crystal	space group	case	method	remark	result	expt.
Mo4SSe3Te4	P3m1	-	PET-OMat-S+D3(BJ) (machine-learned potential)	-	lowest optical-branch frequency at the BZ center (negative for an imaginary mode) 17.65 cm^-1	-
FeCl2	C2/m	-	rev-vdW-DF2	not the ground state	average volume per atom 20.6 Å³ per atom	FeCl2 (R-3m): volume 21.91 Å³/atom (diffraction)
CrTiP	P-62m	at 20 GPa	r2SCAN meta-GGA	-	average volume per atom 11.7 Å³ per atom	CrTiP (P-62m) at ambient pressure: volume 12.96 Å³/atom (diffraction)
BiSbSe2Te	C2/m	-1% uniaxial deformation along [001]	revPBE+D3(BJ)	-	theoretical minimum direct band gap 0.304 eV	unstrained BiSbSe2Te (tetradymite solid solution, R-3m): band gap 0.3 eV (77 K, scanning tunneling spectroscopy)
InV2C	P63/mmc	-	LAK	-	N(E) within ~0.2 eV of E_F 0.664 states/eV per atom	-
InAl3P2As2	Pm	+2.4% biaxial strain in the (001) plane	MS2	-	theoretical E_gap 1.51 eV	-
AlNiNaF6	P321	-	r2SCAN meta-GGA	-	magnetization M 0.22 μ_B/atom	-
Sc4AlGaN6	P4/nmm	+1.5% biaxial strain in the (100) plane, other dimensions held	DFT (PBEsol)	doubtful: the gap is so narrow that the bands may be inverted	hole eff. mass (directional harmonic avg.) 0.346 m_0	-
open-framework Si (Si24)	-	-	vdW-DF-C09	-	hole eff. mass (directional harmonic avg.) 0.297 m_0	Si (Fd-3m): hole mass 0.49 m_e (300 K)
L21 FeCo2Si	-	-	DFT (PBE)	-	heat of formation -0.36 eV per atom	formation enthalpy -154 kJ/mol (powder, 298 K, high-temperature direct synthesis calorimetry)
NiPd3FeMn3	Imm2	+1.5% uniaxial deformation along [100]	AM05	not the ground state	magnetization M 2.03 μ_B/atom	-
NaBiNb2O6	Fm-3m	-	DFT (PBEsol)	-	N(E) within ~0.2 eV of E_F 0.331 states/eV per atom	-
ordered Ga0.75Al0.25N	P3m1	-	DFT (PBEsol)	-	average volume per atom 11.1 Å³ per atom	-
NbTiGe2Si2	C2	-1.6% biaxial strain parallel to (100)	PET-MAD-S 1.6 (machine-learned potential)	-	average volume per atom 14.7 Å³ per atom	-
TaMo3S8	Imm2	-1% uniaxial strain along [001]	GFN1-xTB (tight binding)	-	average volume per atom 17.3 Å³ per atom	-
SrCdF4	R-3m	-	DFT (PBEsol)	without LO-TO splitting	top zone-centre optical mode 331 cm^-1	-
Hf3Zr4N7	C2/m	+2% biaxial strain parallel to (001)	DFT (PBEsol)	-	N(E) within ~0.4 eV of E_F 0.302 states/eV per atom; strain energy per atom 14.07 meV/atom; ⟨σ_∥⟩ (tension positive) 9.603 GPa	-
CrPS4	-	isolated sheet, biaxial in-plane strain ε = +1%	DFT (PBEsol)	-	⟨d_NN⟩ 2.110 Å; out-of-plane distance between the outermost atoms 3.582 Å; shortest Cr–neighbor distance in the first coordination shell 2.365 Å; maximum distance from Cr to its first-shell neighbors 2.426 Å	-
AgNa2KO2	I4mm	-	DFT (PBEsol)	-	average volume per atom 18.2 Å³ per atom	-
Ir3TaO8	Cmmm	-	PET-OMat-S (machine-learned potential)	-	bulk modulus B 250 GPa	-
W3S4Se2	-	isolated sheet	DFT (PBE)	-	unit-cell parameter a 5.591 Å; ⟨d_NN⟩ 2.446 Å; out-of-plane distance between the outermost atoms 3.298 Å	-
Ru2AlKO6	Imm2	+1% biaxial strain parallel to (001)	r2SCAN meta-GGA	-	unit-cell parameter a 5.859 Å; lattice constant b 7.279 Å; c 5.121 Å; crystal density 5.539 g/cc; ⟨d_NN⟩ 1.916 Å; shortest K–neighbor distance in the first coordination shell 2.301 Å	-
HfFeSe	F-43m	-1.2% uniaxial strain along [111]	PET-OMAD-S (machine-learned potential)	-	average volume per atom 15.8 Å³ per atom	-
PbSi7	R3m	-	GFN1-xTB (tight binding)	-	average volume per atom 24.1 Å³ per atom	-
W4S3Se4Te	Cm	+0.8% uniaxial deformation along [010]	r2SCAN+D3(BJ)	-	average volume per atom 20.4 Å³ per atom	-
demicheleite-(Br) (BiSBr)	Pnma	+1.5% biaxial strain in the (100) plane	PBE+D3	doubtful	hole eff. mass (directional harmonic avg.) 0.974 m_0	-
Ge4S4Te3Se	-	sheet	HSE06 hybrid DFT	doubtful: this k-mesh is coarse for a metal	workfunction 4.74 eV	-
SiO2	P6322	-	GW (G0W0@PBE)	-	theoretical minimum direct band gap 8.610 eV	SiO2 (P42/mnm): optical gap 8.75 eV (single crystal, 290 K, optical absorption threshold)
moschelite (HgI)	-	+0.75% uniaxial deformation along [100]	BLYP+D3(BJ)	-	strain energy per atom 0.092 meV/atom; uniaxial tensile stress (negative in compression) 0.134 GPa	-
VZrN2	P4/mmm	-	DFT (PBEsol)	-	N(E) within ~0.2 eV of E_F 0.734 states/eV per atom; Fermi-surface average of v_F 4.223 10⁵ m/s; spin polarization near E_F 33.62 %; shear modulus (VRH average) 156.2 GPa; polycrystalline Young's modulus (Hill) 389.1 GPa; elastic constant C11 470.9 GPa	-
ordered W0.5Mo0.5S2	P-3m1	-1% biaxial strain parallel to (0001)	PBE0@PBE	-	theoretical minimum direct band gap 3.049 eV	unstrained W0.5Mo0.5S2 (alloy, P63/mmc): smallest direct gap 1.86 eV (300 K, A exciton transition energy, exciton binding not added)
GeSb2SeTe3	-	isolated sheet	PBE0@PBE	-	theoretical E_gap 1.50 eV	-